Computed values

compound & symmetry & system & method & remark & result & experimental value \\
\hline
tetragonal CaGeN2 (110) on tetragonal CaO2 (001) & - & - & r2SCAN+rVV10 with HSE06 band edges & this method missed its lab check & CBM of the film relative to the substrate 0.64 eV & - \\
CuAu-type InGaAs2 & - & substitutional O impurity at the As site & hybrid DFT (HSE06) & further charges may be stable & transition level (+/-) above Ev 0.60 eV; transition level (+/-) below Ec 0.10 eV & - \\
yttrium platinum antimonide (YPtSb) & No. 216 & with r2SCAN cell and atomic positions & G0W0 from r2SCAN, plus r2SCAN's shift by spin-orbit coupling & - & calculated minimum direct band gap 0.35 eV & band gap 0.16 eV (high-temperature resistivity) \\
rhombohedral LaAlO3 & R-3c & N on O's site next to a vacancy of O & DFT (r2SCAN) & N_O–v_O(+5) may not be converged & transition level (5+/3+) above Ev 0.04 eV & - \\
LiMn(SO4)(OH) & P21/c & at 300 K & r2SCAN+U & - & % of heat-carrying phonon scattering from 4ph processes 10; off-diagonal contribution to lattice thermal conductivity in percent 14 & - \\
CaInBr3 & Cmcm & holes & HSE06 + SOC & - & maximum power factor per unit relaxation time (PF/τ) at 900 K 19 ×10¹⁰ W/(m K² s) & - \\
MnRuRh6 & P4/mmm & - & r2SCAN + SOC & - & manganese orbital moment m_orb for S ∥ a 0.024 μB; Mn orbital moment for magnetization along the c axis 0.024 μB & - \\
BaF3 & P21/m & - & r2SCAN shifted to the HSE06 gap & - & Abbe coefficient 12 & - \\
Cs2KU2S7 & No. 63 & - & r2SCAN+rVV10 & - & heat of formation -1.55 eV/atom & - \\
FeScIn2O6 & No. 146 & - & r2SCAN + SOC & - & orbital moment μL of Fe for spins parallel to [0.01 1 0.01] 0.015 μB; orbital moment μL of Fe for spins parallel to [1 0.51 −0.24] 0.015 μB & - \\
Pd5Pt2Ga3 & C2/m & - & DFT (r2SCAN) & - & main component Vzz of the EFG tensor at Pt -10.8 ×10²¹ V/m²; EFG asymmetry parameter η at the Pt site 0.13 & - \\
defect pyrochlore silver antimonate & - & - & revTPSS & - & calculated bandgap energy 0.33 eV & optical gap 2.3 eV (at room temperature, by spectroscopic ellipsometry, on a polished pressed pellet) \\